Simulation summary

compound; symmetry; case; functional; remark; result; experimental value
Mg3Zn2O5; C2/m; neutral vacancy on the magnesium sublattice (site 2 of 2), 30 atoms/cell; rSCAN; -; "calculated max. energy gap near EF 3.530 eV; calculated E_gap (HOMO-LUMO) 0.000 eV"; -
B1 zirconium mononitride(001) surface; -; 6.8 Å thin film; DFT (PBEsol); -; work function φ 2.4 eV; ZrN (Fm-3m): work function 3.9 eV
Ti4CN; I-4m2; -; PET-OMAD-S (machine-learned potential); -; average volume per atom 13 A^3/atom; -
KNa4Cl5; Immm; neutral vacancy on the sodium sublattice (site 1 of 2), 30-site supercell, all Δμ = 0 relative to the elemental phases; SevenNet-0 (machine-learned potential); -; defect formation energy 3.3 eV; -
TiO2; Pnma; neutral O vacancy (3-fold site), 24-atom cell; DFT (PBE); -; "calculated max. energy gap near EF 2.591 eV; calculated E_gap (HOMO-LUMO) 0.213 eV"; undoped TiO2 (anatase, I41/amd): band gap 3.3 eV (powder, UV-vis diffuse reflectance)
ZrTiSi2; Pmn21; -; r2SCAN+rVV10; -; electronic DOS in a window of about ±0.4 eV centered on the Fermi energy 0.338 states/eV per atom; -
defect chalcopyrite zinc gallium telluride; -; -; PET-OMAD-S (machine-learned potential); -; average volume per atom 30 A^3/atom; -
1T-hafnium disulphide; -; two-dimensional (2D) nanosheet, layer count 2; PBE+D3(BJ); -; orientationally averaged effective hole mass (harmonic average) 0.260 m₀; -
rock-salt aluminum nitride; -; sulfur-on-nitrogen substitution, substitution level 1/27; DFT (PBE); doubtful; "total spin magnetic moment of the cell 0.333 μ_B; largest local spin magnetic moment μ_spin 0.015 μ_B"; -
bismuth selenoiodide (BiSeI); Pnma; (010) face, 8.4 Å thin film; HSEsol; -; calculated minimum direct energy gap 2.638 eV; BiSeI (Pnma): smallest direct gap 1.39 eV (film, room-temperature photoluminescence peak)
Ge4Te3Se; R3m; -; optB88-vdW; -; average volume per atom 28 A^3/atom; -
MgCd2Co3O6; Cm; -; PET-OMat-S (machine-learned potential); -; bulk modulus B0 111 GPa; -
L11 CoPt(11-20) surface; R-3m; 4.1 Å thin film; DFT (PBE); -; calculated VBM–CBM gap 0.0 eV; bulk CoPt (P4/mmm): band gap 0 eV (metallic, no gap)
CsSrCl3; Cmcm; (110) surface, 8.3 Å film; HSE06@PBE; -; ionization potential (IP) 7.9 eV; -
CdZnTe2(11-20) surface; R3m; 4.5 Å thin film; DFT (PBE); -; "average nearest-neighbour interatomic distance 2.656 Å; z_max − z_min of the slab's atomic positions 2.955 Å; shortest interatomic contact 2.600 Å"; -
AgTaS3(110) surface; Cmcm; 9.7 Å thin film; DFT (PBEsol); -; calculated minimum direct energy gap 0.276 eV; -